Calculated properties

When Vac$_{\mathrm{S}}^{×}$ in chalcopyrite TlCuS$_2$ (space group I-42d) is calculated with r2SCAN, the change in net magnetic moment per vacancy is 0.00 Bohr magnetons. When orthorhombic PtGe is calculated with r2SCAN, the E$_f$ is -0.48 eV atom⁻¹. As measured, it has a formation enthalpy of -91 kJ/mol (by direct synthesis calorimetry). When the (110) surface of spinel MnFe2O4 (space group Fd-3m) is calculated with r2SCAN+U, the surface energy γ is 1.57 J m-2. When LaIn$_4$(105) surface (space group Imma) is calculated with r2SCAN, the E$_{vac}$ − E$_F$ is 3.72 eV.